As measured, InP (F-43m) has a Poisson's ratio of 0.292 (isotropic average of measured elastic constants), a longitudinal speed of sound of 5.13 km/s and a transverse speed of sound of 3.1 km/s. As measured, InP (sphalerite, F-43m) has a Vickers hardness of 4.35 GPa (50 g load).
Q: What does PBEsol give for wurtzite InP (P63mc)?
A: The elastic modulus C<sub>33</sub> is 130.1 GPa, the elastic modulus C<sub>44</sub> is 26.49 GPa, the isotropic Poisson ratio (VRH) is 0.293, the Vickers hardness (empirical model) is 4.823 GPa, the isotropic aggregate V<sub>P</sub> is 4.785 km s⁻¹ and the isotropic aggregate V<sub>S</sub> is 2.588 km s⁻¹.

Q: What does GFN1-xTB (tight binding) give for C<sub>3</sub>Ge<sub>2</sub>PbSi<sub>4</sub> (I-4m2)?
A: The elastic modulus C<sub>33</sub> is 175.8 GPa, the elastic modulus C<sub>44</sub> is 79.65 GPa, the isotropic Poisson ratio (VRH) is 0.276, the isotropic aggregate V<sub>P</sub> is 6.416 km s⁻¹, the isotropic aggregate V<sub>S</sub> is 3.571 km s⁻¹ and the elastic-constant Debye temperature T<sub>D</sub> is 467.1 K.

Q: What does LDA give for BAl3Sb4 (P-4m2)?
A: The elastic modulus C<sub>33</sub> is 106.9 GPa and the elastic modulus C<sub>44</sub> is 41.13 GPa.

Task: estimate the LDA result for InN<sub>2</sub>Sc (P4/mmm).
Answer: elastic modulus C<sub>33</sub> 339.4 GPa and elastic modulus C<sub>44</sub> 134.6 GPa

Experiment gives Al0.5Ga0.5Sb (alloy, F-43m) a Knoop hardness of 335 kgf/mm² (polycrystal).
Task: estimate the LDA result for AlGaSb<sub>2</sub> (P-4m2).
Answer: elastic modulus C<sub>33</sub> 85.14 GPa, elastic modulus C<sub>44</sub> 40.23 GPa, isotropic Poisson ratio (VRH) 0.261, Vickers hardness (empirical model) 4.792 GPa, isotropic aggregate V<sub>P</sub> 4.448 km s⁻¹ and isotropic aggregate V<sub>S</sub> 2.530 km s⁻¹

Q: What does PBE+D3(BJ) give for Cl<sub>2</sub>Zn (P4<sub>2</sub>/nmc)?
A: The elastic modulus C<sub>33</sub> is 18.20 GPa, the elastic modulus C<sub>44</sub> is 9.25 GPa and the isotropic Poisson ratio (VRH) is 0.280.

Task: estimate the PBE result for Pb2MgSe3 (P-3m1).
Answer: elastic modulus C<sub>33</sub> 82.29 GPa, elastic modulus C<sub>44</sub> 34.94 GPa, isotropic Poisson ratio (VRH) 0.281, isotropic aggregate V<sub>P</sub> 3.518 km s⁻¹, isotropic aggregate V<sub>S</sub> 1.940 km s⁻¹ and elastic-constant Debye temperature T<sub>D</sub> 214.7 K

Q: What does PBEsol give for Br<sub>6</sub>Cs<sub>5</sub>Rb (P-3m1)?
A: The elastic modulus C<sub>33</sub> is 17.05 GPa and the elastic modulus C<sub>44</sub> is 9.86 GPa.

Q: What does PBEsol give for Si<sub>7</sub>Sn (P-4m2)?
A: The elastic modulus C<sub>33</sub> is 138.4 GPa, the elastic modulus C<sub>44</sub> is 63.20 GPa, the isotropic Poisson ratio (VRH) is 0.241, the Vickers hardness (empirical model) is 7.988 GPa, the isotropic aggregate V<sub>P</sub> is 7.158 km s⁻¹ and the isotropic aggregate V<sub>S</sub> is 4.183 km s⁻¹.

Experiment gives AsGa (F-43m) a Poisson's ratio of 0.24, a longitudinal speed of sound of 5.2 km/s (293 K) and a transverse speed of sound of 3.35 km/s (300 K). Experiment gives AsGa (sphalerite, F-43m) a Knoop hardness of 7.5 GPa (single crystal, 25 g load, varies with orientation).
Task: estimate the LDA result for wurtzite AsGa.
Answer: elastic modulus C<sub>33</sub> 161.5 GPa, elastic modulus C<sub>44</sub> 35.97 GPa, isotropic Poisson ratio (VRH) 0.249, Vickers hardness (empirical model) 6.705 GPa, isotropic aggregate V<sub>P</sub> 4.973 km s⁻¹ and isotropic aggregate V<sub>S</sub> 2.876 km s⁻¹

Task: estimate the PBE+D3(BJ) result for NbS<sub>4</sub>Sn (P-3m1).
Answer: elastic modulus C<sub>33</sub> 43.51 GPa, elastic modulus C<sub>44</sub> 15.18 GPa and isotropic Poisson ratio (VRH) 0.223

Task: estimate the PBEsol result for LiO<sub>6</sub>Si<sub>2</sub>Y (P4/mmm) (under an applied pressure of 4 GPa).
Answer: elastic modulus C<sub>33</sub> 383.1 GPa and elastic modulus C<sub>44</sub> 176.0 GPa

Task: estimate the LDA result for MgHgSe2 (P-4m2).
Answer: elastic modulus C<sub>33</sub> 62.92 GPa, elastic modulus C<sub>44</sub> 19.00 GPa, isotropic Poisson ratio (VRH) 0.387, isotropic aggregate V<sub>P</sub> 3.540 km s⁻¹, isotropic aggregate V<sub>S</sub> 1.518 km s⁻¹ and elastic-constant Debye temperature T<sub>D</sub> 170.5 K

In the lab, Se (P3221) shows a C33 of 83.6 GPa (at room temperature, on a single crystal), a C44 of 18.3 GPa (at room temperature, on a single crystal), a Poisson's ratio of 0.27 (from measured elastic constants, ultrasonic), a longitudinal speed of sound of 3350 m/s, or 3.35 km/s (293 K) and a Debye temperature of 151.7 K (0 to 4.5 K, calorimetric). In the lab, Se (amorphous) shows a transverse speed of sound of 0.96 km/s (290 K).
Q: What does PBEsol give for trigonal Se (P3221) (remark: doubtful: it relaxed to a cell whose proportions differ from the given one's by over 8%)?
A: The elastic modulus C<sub>33</sub> is 103.0 GPa, the elastic modulus C<sub>44</sub> is 38.06 GPa, the isotropic Poisson ratio (VRH) is 0.225, the isotropic aggregate V<sub>P</sub> is 3.172 km s⁻¹, the isotropic aggregate V<sub>S</sub> is 1.890 km s⁻¹ and the elastic-constant Debye temperature T<sub>D</sub> is 215.7 K.

Task: estimate the LDA result for PbSiSn<sub>2</sub> (P-4m2).
Answer: elastic modulus C<sub>33</sub> 76.62 GPa, elastic modulus C<sub>44</sub> 33.94 GPa, isotropic Poisson ratio (VRH) 0.264, isotropic aggregate V<sub>P</sub> 3.646 km s⁻¹, isotropic aggregate V<sub>S</sub> 2.065 km s⁻¹ and elastic-constant Debye temperature T<sub>D</sub> 219.8 K

Q: What does r2SCAN give for HgZnSe2 (P3m1)?
A: The elastic modulus C<sub>33</sub> is 107.9 GPa, the elastic modulus C<sub>44</sub> is 16.80 GPa, the isotropic Poisson ratio (VRH) is 0.344, the isotropic aggregate V<sub>P</sub> is 3.449 km s⁻¹, the isotropic aggregate V<sub>S</sub> is 1.683 km s⁻¹ and the elastic-constant Debye temperature T<sub>D</sub> is 190.0 K.

Experimentally, Si (Fd-3m) has a Poisson's ratio of 0.28 (298 K), a microindentation hardness of 1100 kgf/mm² (293 K, as cast), a longitudinal speed of sound of 9 km/s (anisotropic) and a transverse speed of sound of 5.33 km/s.
Q: What does PW91 give for hexagonal diamond Si?
A: The elastic modulus C<sub>33</sub> is 206.8 GPa, the elastic modulus C<sub>44</sub> is 49.29 GPa, the isotropic Poisson ratio (VRH) is 0.217, the Vickers hardness (empirical model) is 9.386 GPa, the isotropic aggregate V<sub>P</sub> is 8.676 km s⁻¹ and the isotropic aggregate V<sub>S</sub> is 5.218 km s⁻¹.

Task: estimate the PBEsol result for AlIn<sub>2</sub>O<sub>6</sub>Sc (P4/mmm).
Answer: elastic modulus C<sub>33</sub> 261.7 GPa, elastic modulus C<sub>44</sub> 37.20 GPa, isotropic Poisson ratio (VRH) 0.346, isotropic aggregate V<sub>P</sub> 6.431 km s⁻¹, isotropic aggregate V<sub>S</sub> 3.117 km s⁻¹ and elastic-constant Debye temperature T<sub>D</sub> 464.1 K

Task: estimate the GFN1-xTB (tight binding) result for Ge3SiC2 (P3m1).
Answer: elastic modulus C<sub>33</sub> 50.65 GPa, elastic modulus C<sub>44</sub> 3.20 GPa and isotropic Poisson ratio (VRH) 0.339

Q: What does PBEsol give for ScInGa2O6 (R3)?
A: The elastic modulus C<sub>33</sub> is 273.0 GPa, the elastic modulus C<sub>44</sub> is 73.10 GPa, the isotropic Poisson ratio (VRH) is 0.320, the isotropic aggregate V<sub>P</sub> is 7.072 km s⁻¹, the isotropic aggregate V<sub>S</sub> is 3.639 km s⁻¹ and the elastic-constant Debye temperature T<sub>D</sub> is 546.5 K.

Task: estimate the r2SCAN result for AsGaIn<sub>2</sub>P<sub>2</sub> (P3m1).
Answer: elastic modulus C<sub>33</sub> 141.4 GPa, elastic modulus C<sub>44</sub> 31.85 GPa, isotropic Poisson ratio (VRH) 0.273, Vickers hardness (empirical model) 5.541 GPa, isotropic aggregate V<sub>P</sub> 4.911 km s⁻¹ and isotropic aggregate V<sub>S</sub> 2.743 km s⁻¹

Task: estimate the r²SCAN+rVV10 result for GeSiSn<sub>2</sub> (P-4m2).
Answer: elastic modulus C<sub>33</sub> 99.39 GPa, elastic modulus C<sub>44</sub> 48.93 GPa, isotropic Poisson ratio (VRH) 0.240, Vickers hardness (empirical model) 5.915 GPa, isotropic aggregate V<sub>P</sub> 4.762 km s⁻¹ and isotropic aggregate V<sub>S</sub> 2.785 km s⁻¹

When HgTe (F-43m) is measured, the Poisson's ratio is 0.344 (isotropic average of measured elastic constants), the longitudinal speed of sound is 2.76 km/s (298 K) and the Debye temperature is 138 K.
Q: What does PBE give for cinnabar-type HgTe?
A: The elastic modulus C<sub>33</sub> is 37.30 GPa, the elastic modulus C<sub>44</sub> is 11.96 GPa, the isotropic Poisson ratio (VRH) is 0.264, the isotropic aggregate V<sub>P</sub> is 1.818 km s⁻¹, the isotropic aggregate V<sub>S</sub> is 1.030 km s⁻¹ and the elastic-constant Debye temperature T<sub>D</sub> is 105.7 K.

Q: What does PBEsol give for aphthitalite (K<sub>3</sub>NaO<sub>8</sub>S<sub>2</sub>)?
A: The elastic modulus C<sub>33</sub> is 71.64 GPa, the elastic modulus C<sub>44</sub> is 17.85 GPa, the isotropic Poisson ratio (VRH) is 0.251, the isotropic aggregate V<sub>P</sub> is 4.776 km s⁻¹, the isotropic aggregate V<sub>S</sub> is 2.755 km s⁻¹ and the elastic-constant Debye temperature T<sub>D</sub> is 373.1 K.